Computed values

At the DFT-LDA level, Cu4BP in P4/mmm shows a density of electronic states g(E) within roughly 0.2 eV on either side of the Fermi level of 0.393 states/eV per atom.
According to GGA-PBEsol, TaPt2 in Cmcm (remark: without LO-TO splitting) has a top zone-centre optical mode of 180 cm-1.
At the r²SCAN level, hexagonal TaInS₂ in P6̄m2 (under uniaxial strain of +1.2% in the [0001] direction) shows a lattice parameter a of 3.313 Å, a lattice parameter c of 8.905 Å, a ρ of 7.061 g/cc, a mean nearest-neighbor separation of 2.574 Å, a min. In–1NN distance of 2.894 Å and a maximum first-shell bond length around indium of 2.894 Å.
At the PBEsol+D4 level, CsRbLi2S2 in P4mm shows an E_f of -1.28 eV per atom.
At the LAK level, cubic Cu₃N (+2.25% (001) biaxial strain) shows a strain-induced change in total energy of 8.034 meV per atom and an avg. in-plane stress (+ = tension) of 4.578 GPa.
At the HSE level, tetragonal ordered Hf₀.₅Zr₀.₅NbSi in I4mm shows a density of electronic states g(E) within roughly 0.2 eV on either side of the Fermi level of 0.362 states/eV per atom.
At the OFR2 level, triclinic BaBO₃ in P1 (at 1.5 GPa) shows a V/N of 14.5 Å³ per atom.
When Ga2Te5 (I4/m) is measured, the smallest direct gap is 1.36 eV (film, optical absorption corrected for scattering). According to TASK, tetragonal Ga₂Te₅ in I4/m has a computed band gap E_g of 1.73 eV.